DFT results

PBEsol predicts that monoclinic In2HfBr6 in C2/m (remark: without LO-TO splitting) has a top zone-centre optical mode of 201 1/cm.
PET-MAD-S 1.6 (machine-learned potential) gives orthorhombic YHfZr2 in Cmmm (remark: without LO-TO splitting) a top zone-centre optical mode of 156 1/cm.
PBEsol gives cubic TiNi4Au in F-43m (remark: without LO-TO splitting) a top zone-centre optical mode of 418 1/cm.
PBEsol gives tetragonal RbMgTlF4 in I4mm (-2.4% biaxial strain in the (001) plane) (remark: without LO-TO splitting) a top zone-centre optical mode of 510 1/cm.
SevenNet-l3i5 (machine-learned potential) predicts that orthorhombic Rb2CaI3Cl in Immm (remark: without LO-TO splitting) has a top zone-centre optical mode of 251 1/cm.
r²SCAN+D3(BJ) gives In2Ga2STe3 in P3m1 (remark: without LO-TO splitting) a top zone-centre optical mode of 287 1/cm.
r2SCAN gives CoPd7 in Fm-3m (remark: without LO-TO splitting) a top zone-centre optical mode of 239 1/cm.
PBEsol predicts that rhombohedral MgZnSeTe in R3m (+1.6% biaxial strain in the (0001) plane, other dimensions held) (remark: without LO-TO splitting) has a top zone-centre optical mode of 256 1/cm.
PBEsol gives monoclinic MoSn3S6Se2 in C2/m (remark: without LO-TO splitting) a top zone-centre optical mode of 318 1/cm.
r2SCAN predicts that Lu2AsBi in R-3m (on the lattice of La2AsBi) (remark: without LO-TO splitting) has a top zone-centre optical mode of 114 1/cm.
PBEsol gives monoclinic SrTiO3 in P21/m (-3% uniaxial strain along [001]) (remark: without LO-TO splitting) a top zone-centre optical mode of 830 1/cm. In the lab, unstrained SrTiO3 (cubic perovskite, Pm-3m) shows a highest zone-centre phonon of 546.1 cm⁻¹ (single crystal, 300 K, FTIR reflectivity).
HSE06 predicts that monoclinic Sr2Ca2Mg2P2BiSb in Cm (remark: without LO-TO splitting) has a top zone-centre optical mode of 303 1/cm.
r2SCAN gives tetragonal CaFeO4 in I-4 (on the lattice of CaRuO4) (remark: without LO-TO splitting) a top zone-centre optical mode of 847 1/cm.
PET-OMAD-S (machine-learned potential) gives Hf2ScN in P63/mmc (-2.4% uniaxial strain along [11-20]) (remark: without LO-TO splitting) a top zone-centre optical mode of 518 1/cm.
r2SCAN predicts that orthorhombic Cd2STe in Pmn21 (remark: without LO-TO splitting) has a top zone-centre optical mode of 267 1/cm.
PET-OMAD-S+D3(BJ) (machine-learned potential) gives triclinic Hf2TiSe3S3 in P1 (at 4.5 GPa) (remark: without LO-TO splitting) a top zone-centre optical mode of 348 1/cm.
LDA predicts that rhombohedral Na2ZrCl6 in R-3 (remark: without LO-TO splitting) has a top zone-centre optical mode of 326 1/cm.
PBEsol gives tetragonal SiC in P42/mnm (remark: without LO-TO splitting) a top zone-centre optical mode of 901 1/cm. In experiments on SiC (3-layer polytype, F-43m), the highest zone-centre phonon is 795 cm⁻¹ (Raman).
PBEsol gives cubic HfZr3CN3 in Pm-3m (remark: without LO-TO splitting) a top zone-centre optical mode of 557 1/cm.
SevenNet-l3i5 (machine-learned potential) gives hexagonal ScNb3Zr2 in P-62m (remark: without LO-TO splitting) a top zone-centre optical mode of 200 1/cm.
r2SCAN gives tetragonal Rb2CaCl2I2 in I4/mmm (remark: without LO-TO splitting) a top zone-centre optical mode of 277 1/cm.
PBEsol gives MgSe in R3m (remark: without LO-TO splitting) a top zone-centre optical mode of 307 1/cm.
PBEsol gives tetragonal Ti4MoPd3 in P4/mmm (remark: without LO-TO splitting) a top zone-centre optical mode of 303 1/cm.
PBEsol predicts that BaVF6 in R-3m (remark: without LO-TO splitting) has a top zone-centre optical mode of 606 1/cm.